{"compound": "Ba2AlNbO6", "space_group": "Fm-3m", "system": "+1% biaxial strain in the (111) plane", "method": "DFT-LDA", "calculated band gap Eg [eV]": 3.0}
{"compound": "Pt3AgCu4", "space_group": "No. 25", "method": "DFT (PBEsol)", "atomic volume [A^3/atom]": 14}
{"compound": "niobium(III) nitride", "space_group": "No. 63", "method": "rSCAN", "atomic volume [A^3/atom]": 11, "observed": "NbN (Fm-3m): volume 10.50 Å³/atom (diffraction)"}
{"compound": "Ru4Zn3Sn", "space_group": "I4/mmm", "method": "r2SCAN+rVV10", "atomic volume [A^3/atom]": 14}
{"compound": "In2Al2PSb3", "space_group": "No. 115", "method": "r2SCAN meta-GGA", "elastic constant C13 [GPa]": 39.91, "elastic constant C33 [GPa]": 81.42, "elastic constant C44 [GPa]": 38.20, "isotropic Poisson ratio (VRH)": 0.265, "HV (empirical estimate) [GPa]": 4.516, "longitudinal wave speed cL in a polycrystal [km s⁻¹]": 4.447}
{"compound": "Mn2Te", "space_group": "No. 63", "method": "rVV10", "remark": "not the ground state; doubtful", "mean density of states in a window of roughly ±0.2 eV centred on EF [states/eV per atom]": 0.706, "near-EF spin polarization [%]": 17.48, "maximum atom-resolved spin moment [μ_B]": 2.907}
{"compound": "Sr2FeTaO6", "space_group": "No. 123", "system": "+3% biaxial strain in the (001) plane, other dimensions held", "method": "r2SCAN meta-GGA", "net spin moment [Bohr magnetons per atom]": 0.5}
{"compound": "V7Co", "space_group": "No. 229", "method": "RPA@r2SCAN", "formation enthalpy [eV per atom]": 0.0}
{"compound": "Ta2TiSiC4", "space_group": "No. 156", "method": "DFT (PBEsol)", "mean density of states in a window of roughly ±0.2 eV centred on EF [states/eV per atom]": 0.456, "isotropic shear modulus μ (Hill approximation) [GPa]": 60.66, "aggregate Young's modulus Y (VRH) [GPa]": 165.3, "elastic constant C11 [GPa]": 307.6, "elastic constant C12 [GPa]": 136.2, "elastic constant C13 [GPa]": 172.1}
{"compound": "Ba2PdNiSb2", "space_group": "No. 187", "method": "WC", "net spin moment [Bohr magnetons per atom]": 0.1}
{"compound": "LiCuBi2O2S2", "space_group": "No. 115", "method": "rev-vdW-DF2", "extinction coefficient k at 193 nm": 2.121}
{"compound": "Au3BiO6", "space_group": "No. 65", "method": "r2SCAN meta-GGA", "mean density of states in a window of roughly ±0.2 eV centred on EF [states/eV per atom]": 0.489}
{"compound": "RbMgBiCl6", "space_group": "No. 149", "system": "at 1.5 GPa", "method": "HSE06 hybrid DFT", "absorption edge at α = 10 μm⁻¹ [eV]": 5.142, "reflectance at 589 nm [%]": 8.370, "refractive index at a wavelength of 589 nm": 1.814, "extinction coefficient k at 589 nm": 0.000, "refractive index at a wavelength of 193 nm": 2.384, "extinction coefficient k at 193 nm": 0.757}
{"compound": "Sr2Ag2SeTeF2", "space_group": "No. 35", "method": "HSE06 hybrid DFT", "formation enthalpy [eV per atom]": -2.1}
{"compound": "Cd6S5Se", "space_group": "No. 160", "method": "r2SCAN meta-GGA", "electron band mass [mₑ]": 0.14}
{"compound": "SrNS4", "space_group": "No. 2", "method": "HSE06 hybrid DFT", "calculated band gap Eg [eV]": 1.3}
{"compound": "Fe2Co2Pd3", "space_group": "No. 160", "system": "+2.4% biaxial strain in the (0001) plane, other dimensions held", "method": "DFT (PBEsol)", "mean density of states in a window of roughly ±0.2 eV centred on EF [states/eV per atom]": 1.057, "near-EF spin polarization [%]": -66.49, "maximum atom-resolved spin moment [μ_B]": 2.912, "elastic strain energy [meV atom⁻¹]": 15.91, "mean in-plane normal stress in the tension-positive convention [GPa]": 7.852}
{"compound": "Na2CuCl3", "space_group": "No. 139", "method": "HSE06 hybrid DFT", "remark": "doubtful", "harmonic mean of the directional hole effective masses [mₑ]": 1.253}
{"compound": "sigma-phase Ta2Al", "system": "+1.2% biaxial strain in the (001) plane", "method": "r2SCAN meta-GGA", "relative change in the (001) interplanar spacing [%]": -0.792}
{"compound": "Pt5SSe4Te5", "space_group": "P3m1", "system": "+0.5% biaxial strain in the (0001) plane", "method": "HSE06+D3(BJ)", "mean density of states in a window of roughly ±0.4 eV centred on EF [states/eV per atom]": 0.308}
{"compound": "CsInMo2O8", "space_group": "No. 164", "system": "-1.2% uniaxial strain along [11-20]", "method": "MACE-MPA-0 (machine-learned potential)", "elastic strain energy [meV atom⁻¹]": -0.411, "stress along the uniaxial loading direction (positive for tension) [GPa]": -0.391}
{"compound": "spinel ZnGa2O4", "space_group": "Fd-3m", "system": "+1.6% uniaxial strain along [001]", "method": "GFN1-xTB (tight binding)", "elastic strain energy [meV atom⁻¹]": 0.566, "stress along the uniaxial loading direction (positive for tension) [GPa]": 0.972}
{"compound": "FeGaSn", "space_group": "No. 47", "method": "MACE-MPA-0 (machine-learned potential)", "remark": "not the ground state", "bulk modulus B0 [GPa]": 78}
{"compound": "RhCu2Al3", "space_group": "P-3m1", "method": "BEEF-vdW", "formation enthalpy [eV per atom]": -0.5}
{"compound": "FeCo3B4", "space_group": "Pm", "system": "-0.75% uniaxial strain along [010]", "method": "DFT (PBEsol)", "net spin moment [Bohr magnetons per atom]": 0.1}
{"compound": "hexagonal diamond elemental silicon", "space_group": "No. 194", "system": "-3.6% biaxial strain in the (11-20) plane", "method": "PET-OMat-S (machine-learned potential)", "elastic strain energy [meV atom⁻¹]": 33.33, "mean in-plane normal stress in the tension-positive convention [GPa]": -7.142}
{"compound": "PbCdS2", "space_group": "No. 156", "system": "on the lattice of PbCdSe2", "method": "r2SCAN meta-GGA", "remark": "doubtful: a control may not isolate what it is meant to, or may not be quite as described", "electron band mass [mₑ]": 0.36}
{"compound": "Tl2NiH4", "space_group": "No. 139", "method": "DFT (PBEsol)", "atomic volume [A^3/atom]": 13}
{"compound": "W2Ir3Ni3", "space_group": "No. 187", "method": "MS0", "remark": "doubtful: it includes the strain energy of another functional's geometry", "formation enthalpy [eV per atom]": -0.2}
{"compound": "MgNbRh2", "space_group": "No. 225", "system": "on the lattice of MgNbFe2", "method": "TPSS", "mean density of states in a window of roughly ±0.2 eV centred on EF [states/eV per atom]": 0.809, "avg. Fermi velocity vF [10⁵ m/s]": 2.776}
{"compound": "W3Pt2", "space_group": "No. 194", "method": "DFT-LDA", "remark": "doubtful: it includes the strain energy of another functional's geometry", "formation enthalpy [eV per atom]": 0.7}
{"compound": "InBiSe2", "space_group": "R3m", "system": "+1.5% uniaxial strain along [1-100]", "method": "r2SCAN+rVV10", "harmonic mean of the directional hole effective masses [mₑ]": 0.234, "elastic strain energy [meV atom⁻¹]": 0.842, "stress along the uniaxial loading direction (positive for tension) [GPa]": 0.619}